- SnGeSeTe (Pmn2₁): LDA calculated E_gap 0.00 eV
- alpha-SnS (Pnma), +2% biaxial strain in the (100) plane: AM05 calculated E_gap 1.15 eV; vs experiment: unstrained SnS (orthorhombic, Pnma): band gap 1.08 eV (single crystal, 300 K, indirect, optical absorption)
- Ba2TiSnO6 (Fm-3m), at 1.5 GPa: MS1 calculated E_gap 3.29 eV
- Mg2AgGaTe4 (I-42m): PBEsol calculated E_gap 1.18 eV
- titanium vanadium carbide (TiVC₂) (R3̄m): HSE06 calculated E_gap 0.00 eV
- RbHI2 (C2/c), on the lattice of CsHI2: r²SCAN+rVV10 calculated E_gap 4.18 eV
- Sn₂C₃Si₃ (R3m): r²SCAN calculated E_gap 0.00 eV
- beryllium mercury sulfide (BeHgS₂) (Cm), +1.5% biaxial strain in the (001) plane, other dimensions held: LDA calculated E_gap 0.97 eV
- MnPdNi₄ intermetallic (F4̄3m): HISS calculated E_gap 0.00 eV
- InGa2B2Sb5 (R3m): HSE06 (remark: doubtful) calculated E_gap 0.26 eV
- gallium orthotantalate (F4̄3m): r²SCANh+SOC calculated E_gap 6.26 eV; vs experiment: GaTaO4 (P2/c): band gap 4.61 eV (powder, diffuse reflectance)
- scheelite-type LuVO4 (I41/a), +2.4% biaxial strain in the (110) plane, other dimensions held: MS2 calculated E_gap 2.77 eV; vs experiment: unstrained LuVO4 (I41/amd): band gap 3.76 eV (optical absorption)
- CaZr2Pt3 (P4/mmm): HSE12s+SOC calculated E_gap 0.00 eV
- silver aluminium diselenide (P3m1): LDA calculated E_gap 0.69 eV; vs experiment: AgAlSe2 (chalcopyrite, I-42d): band gap 2.55 eV
- ferroelectric lithium metatantalate, +4.5% biaxial strain in the (0001) plane: HSE06 calculated E_gap 5.12 eV; vs experiment: unstrained LiTaO3 (R3c): band gap 4.7 eV
- Sc2Rh3In2 (R-3m): HSE12s calculated E_gap 0.00 eV
- ScAl₃Si₂O₁₀ (Pnn2): r²SCAN0 calculated E_gap 7.91 eV
- ZnGeN2 (I-42d), -0.5% biaxial strain in the (001) plane: N12 calculated E_gap 2.06 eV; vs experiment: unstrained ZnGeN2 (Pna21): band gap 3.4 eV (direct)
- CdB (R-3m), on the lattice of MgB: HSE06 calculated E_gap 0.00 eV
- BaAgAl₃ intermetallic (I4mm): MS1 calculated E_gap 0.00 eV
- barium strontium lead arsenide (BaSrPb₄As₄) (P2/m): HSE06 (remark: doubtful: the gap is so narrow that the bands may be crossed or inverted) calculated E_gap 0.13 eV
- Cs₂PbBrI₃ (Immm): HSE06 calculated E_gap 2.47 eV
- Sr₂Ru₄GaGeAs₂ (Amm2): HSE06 calculated E_gap 0.00 eV
- Cu2InGaO4 (P2/m): HSE06 calculated E_gap 1.98 eV
- TlCdF₂Cl (P4mm): HSEsol calculated E_gap 3.42 eV
- ordered AlAs₀.₄Sb₀.₆ (I4̄m2): HSE06 calculated E_gap 1.69 eV
- MoNbPd₄ intermetallic (Pmmm): PBEsol calculated E_gap 0.00 eV
- cubic tantalum(IV) carbide, +0.75% shear strain between [001] and [110]: LDA calculated E_gap 0.00 eV
- Nb₆MoW₅ intermetallic (Imm2): HSE06 calculated E_gap 0.00 eV
- cesium rubidium tantalum telluride (CsRb₂TaTe₄) (I4̄2m): HSE06 calculated E_gap 2.05 eV
- TaRhPt intermetallic (P6₃/mmc): HSE12s calculated E_gap 0.00 eV
- Sr₂In₂O₂Te₃ (C2/m): HISS calculated E_gap 1.41 eV